compound, symmetry, system, functional, remark, result, experiment
hollandite-type manganese dioxide, -, -, r2SCAN+SOC, -, orbital contribution to the Mn magnetic moment with spins oriented along the c axis -0.012 Bohr magnetons, -
Hf0.2Ti0.8O2/GaN interface, -, -, r2SCAN with hybrid band edges, a learned potential made the glass; this method failed a lab check: barrier for electrons, conduction-band offset ΔEc (insulator relative to the semiconductor) 0.748 eV, -
Cs(NH3)NH2, Pnma, interstitial copper atom (Cu_i), HSE, -, (+1/-1) defect level below the bottom of the conduction band 0.27 eV, -
MoOF3 (molybdenum oxytrifluoride), Cm, -, r2SCAN+U+rVV10 shifted to the HSE06 gap, -, optical absorption edge at 10 μm⁻¹ (direct transitions only) 2.33 eV; α_direct at λ = 589 nm 9.2 per μm, -
Sr2FeOsO6, Fm-3m, 189Os nuclear gamma resonance (NGR) spectrum, r²SCAN, -, signed quadrupole coupling constant (QCC) of Os 0.13 mm/s; electric field gradient Vzz at Os 0.185 ×10²¹ V/m²; EFG asymmetry parameter η at the Os site 0.00, -
MgRu6P4, P-6m2, -, r²SCAN, -, minimum unscreened ħω_p over polarizations 2.77 eV; energy of the lowest plasmon mode 22.75 eV; energy width ΔE of the hyperbolic window 0.00 eV, -
V2Pd9Cu, P4/mmm, -, r2SCAN+SOC, -, orbital contribution to the V magnetic moment with spins oriented along the c axis 0.007 Bohr magnetons; V orbital magnetic moment (spin quantization axis along a) 0.013 Bohr magnetons, -
barite-type barium chromate, -, using the r²SCAN-relaxed structure, G0W0@r2SCAN, -, calculated band gap 5.07 eV, "band gap 2.63 eV (powder, UV-visible diffuse reflectance)"
BaGa2Si2O8, C2/c, "lanthanum substituting for barium (La_Ba), growth conditions giving the lowest defect formation energy", r2SCAN with HSE06 band edges, further charges may be stable, energy of formation for net charge +1 with the electron chemical potential at the VBM -2.99 eV; energy of formation for net charge -1 with the electron chemical potential at the VBM 7.15 eV, -
MgS (magnesium sulfide), R3m, mobile holes (h⁺), r2SCAN+SOC, -, Seebeck coefficient at 600 K and a carrier concentration of 1e+18 cm⁻³ 776 μV K⁻¹; Seebeck coefficient at 600 K and a carrier concentration of 1e+19 cm⁻³ 577 μV K⁻¹; Seebeck coefficient at 600 K and a carrier concentration of 1e+20 cm⁻³ 382 μV K⁻¹; Seebeck coefficient at 600 K and a carrier concentration of 1e+21 cm⁻³ 204 μV K⁻¹, -
NaTlIrF6, P-31c, -, r²SCAN, -, electric field gradient Vzz at Ir 45.2 ×10²¹ V/m²; EFG asymmetry parameter η at the Ir site 0.00; abs(CQ) for Ir 891 MHz; max. NQR freq. (Ir) 446 MHz; EFG asymmetry parameter η at the F site 0.24, -
C7H7LaN2O8, P-1, mobile holes (h⁺), HSE06+SOC, "The holes are so heavy that they may hop rather than move in bands, which the calculation assumes", Seebeck coefficient at 600 K and a carrier concentration of 1e+18 cm⁻³ 799 μV K⁻¹; Seebeck coefficient at 600 K and a carrier concentration of 1e+19 cm⁻³ 601 μV K⁻¹; Seebeck coefficient at 600 K and a carrier concentration of 1e+20 cm⁻³ 403 μV K⁻¹; Seebeck coefficient at 600 K and a carrier concentration of 1e+21 cm⁻³ 209 μV K⁻¹, -
La3RhIr, C2/m, 193Ir Mössbauer spectrum, r²SCAN, -, quadrupole splitting ΔEQ of Ir -2.28 mm/s; electric field gradient Vzz at Ir -14.7 ×10²¹ V/m²; EFG asymmetry parameter η at the Ir site 0.16, -
Mg16AuZn12, Cm, -, r²SCAN, -, electric field gradient Vzz at Au 13.3 ×10²¹ V/m²; EFG asymmetry parameter η at the Au site 0.35; abs(CQ) for Au 176 MHz; max. NQR freq. (Au) 89.8 MHz, -
Nb3Co3Ir2, Pmmm, 193Ir Mössbauer spectrum, r²SCAN, -, quadrupole splitting ΔEQ of Ir 1.06 mm/s; electric field gradient Vzz at Ir 6.25 ×10²¹ V/m²; EFG asymmetry parameter η at the Ir site 0.80, -
Ag2WO4, Pnn2, on the r2SCAN structure, "G0W0 and the Bethe-Salpeter equation, for the lowest exciton, which may be dark or indirect", -, calculated optical energy gap 2.86 eV, "optical gap 3.22 eV (at an unstated temperature, on a commercial sample)"
Sc5Sn3 on Ga2AsSb(001), -, -, r²SCAN, -, interface energy -0.66 J/m2, -
Ca2Hf7O16, R-3, "neutral hafnium vacancy defect (Vac_Hf), at (0.0, 0.37, 0.89), Wyckoff 18f, μ_Hf at the Hf-rich limit", r²SCAN, -, defect formation energy without geometry optimisation 18.34 eV; net moment change 2 Bohr magnetons, -
HfIrGa2, Cmcm, -, r²SCAN, -, EFG asymmetry parameter η at the Hf site 0.58; abs(CQ) for Hf 1747 MHz; max. NQR freq. (Hf) 361 MHz; electric field gradient Vzz at Ir 17.5 ×10²¹ V/m²; EFG asymmetry parameter η at the Ir site 0.56, -
Pm-3m LaSn3(100) on P-43m Cu3NbS4(100), -, -, r2SCAN+rVV10, -, interface dipole -1.31 eV, -
Ba6Sr8Ni, R-3, -, r²SCAN, -, abs(CQ) for Ni 2.17 MHz; max. NQR freq. (Ni) 1.09 MHz, -
ordered In1.5Ga0.5O3, R-3, "gallium on the indium site (Ga_In), growth conditions giving the lowest defect formation energy", r2SCAN with HSE06 band edges, -, defect formation energy E^f for a mid-gap Fermi level 0.57 eV, -
KPrTe4, P4/nbm, -, r2SCAN+rVV10 and r2SCAN, -, electron polaron mass 0.55 m₀, -
Co8Pt3, C2/m, -, r2SCAN+SOC, -, magnetocrystalline anisotropy energy per unit volume 1.96 MJ/m³; magnetocrystalline anisotropy energy 0.21 meV per magnetic atom; μ₀H_a 3.5 T; hardness parameter κ 1.10; theoretical maximum energy product 403 kJ/m³, -
Y3RhAu2Zn3, P-62m, -, r²SCAN, -, abs(CQ) for Au 145 MHz; max. NQR freq. (Au) 72.3 MHz, -
BiTeCl/PtO2 bilayer, -, -, HSE06 with a spin-orbit shift, -, calculated energy gap of the bottom layer 3.463 eV; calculated energy gap of the top layer 1.337 eV, -
Zr3Mn2In3, P-62m, -, r2SCAN+SOC, -, magnetocrystalline anisotropy energy per unit volume 0.20 MJ/m³; magnetocrystalline anisotropy energy 0.10 meV per magnetic atom; μ₀H_a 1.7 T; hardness parameter κ 1.64; theoretical maximum energy product 19 kJ/m³, -
Ag(BF4)Cl, P4/nmm, -, r2SCAN shifted to the HSE06 gap, -, n∞ 3.05; refractive index n (λ = 589 nm) 1.21, -
Ba3Fe2IrO9, P6_3mc, -, r²SCAN, -, spin-wave stiffness coefficient 459 meV Å²; exchange stiffness constant 2.7 pJ/m, -
MnIr7, Fm-3m, -, r2SCAN+SOC, -, Mn orbital magnetic moment (spin quantization axis along a) 0.072 Bohr magnetons, -
Sr2YbIrO6, P21/c, -, r²SCAN, -, abs(CQ) for Ir 229 MHz; max. NQR freq. (Ir) 119 MHz, -
cubic strontium titanate, -, "chlorine substituting for oxygen (Cl_O), growth conditions giving the lowest defect formation energy", r2SCAN with HSE06 band edges, "further charges may be stable; The perfect crystal gains by a distortion that a defect or a carrier set off in another calculation, so it is probably unstable at 0 K, and these numbers are for the undistorted form", defect formation energy E^f for a mid-gap Fermi level 0.86 eV, -